{"formula": "Ga2TeSe", "sg": "R3m, No. 160", "case": "two-dimensional structure, 1 layer", "xc": "HSE06@PBE", "remark": "doubtful", "ionization potential (IP) [eV]": 5.42}
{"formula": "SnBiSbTe4", "sg": "R3m, No. 160", "case": "two-dimensional structure, 2 layers", "xc": "HSEsol", "remark": "doubtful", "ionization potential (IP) [eV]": 5.15}
{"formula": "CsI3", "sg": "Pnma, No. 62", "case": "(001) slab, 10.5 Å film", "xc": "r2SCAN", "ionization potential (IP) [eV]": 6.17}
{"formula": "rutile SnO2", "case": "(001) slab, 4.8 Å film", "xc": "LDA", "ionization potential (IP) [eV]": 6.36, "experiment": "SnO2 (rutile, P42/mnm): ionisation energy = 8.5 eV"}
{"formula": "CdZnS2", "sg": "R3m, No. 160", "case": "(11-20) slab, 5.9 Å film", "xc": "PBEsol", "ionization potential (IP) [eV]": 5.93}
{"formula": "Ge4H", "case": "two-dimensional structure, with F for the outermost H", "xc": "PBEsol", "ionization potential (IP) [eV]": 7.08}
{"formula": "TiWO5", "sg": "Pmn21", "case": "(100) surface, 9.5 Å film", "xc": "r2SCAN", "ionization potential (IP) [eV]": 6.85}
{"formula": "La2O3", "sg": "P-3m1", "case": "(0001) surface, 5.9 Å film", "xc": "LDA", "ionization potential (IP) [eV]": 5.82}
{"formula": "γ-TeO2", "sg": "P212121", "case": "(010) surface, 10.2 Å film", "xc": "PBE", "ionization potential (IP) [eV]": 5.78}
{"formula": "GaAlAsSb", "sg": "R3m, No. 160", "case": "(11-20) slab, 6.3 Å film", "xc": "HSE06", "ionization potential (IP) [eV]": 5.31}
{"formula": "CaHfO2F2", "sg": "R3m, No. 160", "case": "(11-20) slab, 5.5 Å film", "xc": "LDA", "ionization potential (IP) [eV]": 7.31}
{"formula": "Janus SnSSe", "case": "two-dimensional structure, 3 layers", "xc": "LDA", "remark": "doubtful", "ionization potential (IP) [eV]": 6.00}
{"formula": "InGaO3", "sg": "R-3", "case": "(0001) surface, 9.4 Å film", "xc": "PBEsol", "ionization potential (IP) [eV]": 6.41}
{"formula": "SnGeSb4Te8", "sg": "C2/m, No. 12", "case": "two-dimensional structure, 2 layers", "xc": "HSE06@PBE", "ionization potential (IP) [eV]": 4.65}
{"formula": "CaCl2", "sg": "Fm-3m, No. 225", "case": "(110) slab, 7.0 Å film", "xc": "PBE", "ionization potential (IP) [eV]": 5.98}
{"formula": "Pb3Se2Te", "sg": "P2_1/m, No. 11", "case": "(010) slab, 8.8 Å film", "xc": "r2SCAN", "ionization potential (IP) [eV]": 4.89}